formula, space group, system, method, remark, mean atomic volume [Å³ per atom], measured
C2HgN2S2, "C2/m, no. 12", at a pressure of 1 GPa, HSE06+D3, -, 19.2, C2HgN2S2 (C2/m) at ambient pressure: volume = 20.12 Å³/atom (diffraction)
Sn2InNi3, "P6/mmm, no. 191", -3% (0001) biaxial strain, vdW-DF-cx, -, 16.5, -
scheelite lutetium orthovanadate, -, -1% (110) biaxial strain, DFT (r2SCAN), -, 11.2, "unstrained LuVO4 (I41/amd): volume = 12.80 Å³/atom (298 K, diffraction)"
ordered RuAs1.5P0.5, "Pm, no. 6", -, PET-OMAD-S (machine-learned potential), -, 16.0, -
KRhTe2, R-3m, -, DFT (r2SCAN), -, 28.2, -
Rh2TiHfAs2, "P-4m2, no. 115", -, r2SCAN+rVV10, -, 17.4, -
MgTi2Zr, P4mm, -, DFT (r2SCAN), -, 20.0, -
Pb6CdSe7, I4/mmm, -, GFN1-xTB (tight binding), -, 26.0, -
hafnium ditelluride (HfTe2), "P63mc, no. 186", at a pressure of 1.5 GPa, rVV10, -, 30.4, -
SnScTe, "P4/nmm, no. 129", +0.5% (001) biaxial strain, DFT (LDA), -, 23.5, -
Mg2NaCsAs2, "P4mm, no. 99", -, OFR2, -, 27.9, -
Cu2Ta, "I4/mmm, no. 139", -, DFT-PBEsol, -, 13.5, -
GaInAu2Te4, "I-42m, no. 121", -, MACE-MPA-0 (machine-learned potential), -, 32.7, -
AgCaTeI, "R-3m, no. 166", -, r2SCAN+D3(BJ), -, 32.2, -
ZrTaTiSi6, P2, -, DFT-PBEsol, -, 14.8, -
silicon carbide (SiC), "C2/m, no. 12", uniaxial strain ε = -1.2% along [100], OFR2, -, 10.8, unstrained SiC (R3m): volume = 10.33 Å³/atom (diffraction)
LiICl2, P63/mmc, -, DFT (r2SCAN), -, 27.4, -
BaSrMnTeO6, F-43m, -, DFT (r2SCAN), not the ground state, 13.5, -
Mg2Zn3Te5, Imm2, -, DFT (r2SCAN), -, 30.6, -
Ni2LaBaAs2, "P-3m1, no. 164", -, PET-OMat-S (machine-learned potential), -, 22.6, -
ZnFe6Si, "P4/mmm, no. 123", -, SOGGA11, -, 12.1, -
OsSi2, Fm-3m, -, DFT-PBEsol, -, 15.3, -
Ga2GeTe, "I-42d, no. 122", +1% (001) biaxial strain, DFT (r2SCAN), -, 26.8, -
γ-MoC, P-6m2, +3% biaxial strain in the (10-10) plane, DFT (LDA), -, 10.5, -